Simulation summary

Crystal; Space group; Case; Functional; Remark; Computed band gap [eV]; expt.
GaSbSTe2; -; nanosheet; HSE06; -; 0.8; -
GaInSc2Se6; R3, no. 146; +2% biaxial strain in the (0001) plane; HSE06; -; 1.5; -
SnK2Cl6; Fm-3m, no. 225; -; HSE06; -; 3.6; -
WSeTe; -; nanosheet, +2.4% biaxial strain in its plane; LDA; -; 1.0; -
cubic perovskite SnPbO3; -; -; HSE06@PBE; -; 3.1; SnPbO3 (Fd-3m): band gap = 2.8 eV (powder, UV-vis diffuse reflectance)
Zr2SrBaO6; P4/mmm, no. 123; at 6 GPa; LDA (VWN); -; 3.2; -
Mo4S3Se2Te3; P3m1, no. 156; -; LDA; -; 0.0; -
FeNi3; R-3m, no. 166; -3.6% uniaxial strain along [0001], other dimensions held; PBE; -; 0.0; -
InBSbAs; P3m1, no. 156; -; r2SCAN; -; 0.0; -
wurtzite MgTe; P6_3mc, no. 186; +1.5% biaxial strain in the (10-10) plane; GW (G0W0 from PBEsol); -; 3.3; unstrained MgTe (β, wurtzite, P63mc): band gap = 3.49 eV (direct)
cuprite (Cu2O); -; at 4 GPa; PBE+U; -; 0.8; Cu2O (cuprite, Pn-3m) at ambient pressure: band gap = 2.17 eV
Ge2SbAsTe5; P3m1, no. 156; -; HSE06@PBE; doubtful: the step to a band edge, which was taken from another method's bands, may not hold here; 0.3; -
ZnCdSSe; P3m1, no. 156; -; PBEsol; -; 1.1; Cd0.5Zn0.5S0.5Se0.5 (wurtzite, P63mc): band gap = 2.45 eV (film, 300 K, optical transmission)
MoW; R-3m, no. 166; -; optB88-vdW; -; 0.0; -
rutile FeF2; -; -; r2SCAN0; -; 4.7; -
Li2Ag4PtNi; R-3m; -; r2SCAN+rVV10; -; 0.0; -
Ga2AlAs3; Imm2; -; HSE06@PBE; -; 1.3; -
Hf2SrPbO6; P4/mmm, no. 123; -; PBE0@PBE; -; 5.3; -
SnGeSi2O8; Amm2, no. 38; -; PBE0@PBE; -; 4.4; -
MgCd2S2Se; P3m1, no. 156; -; PBE0@PBE; -; 2.6; -
Cd3STe2; Cm, no. 8; at 0.5 GPa; optB88-vdW; -; 0.2; -
Hg2Sb2Te5; P-3m1, no. 164; P-3m1 order with 29% unlike pairs; LDA; -; 0.0; -
Ruddlesden-Popper Ba2SnO4; I4/mmm; +3% biaxial strain in the (001) plane, other dimensions held; PBEsol; -; 2.3; -
Ga2SeS; -; nanosheet, +1% biaxial strain in its plane; HSE03; -; 2.9; -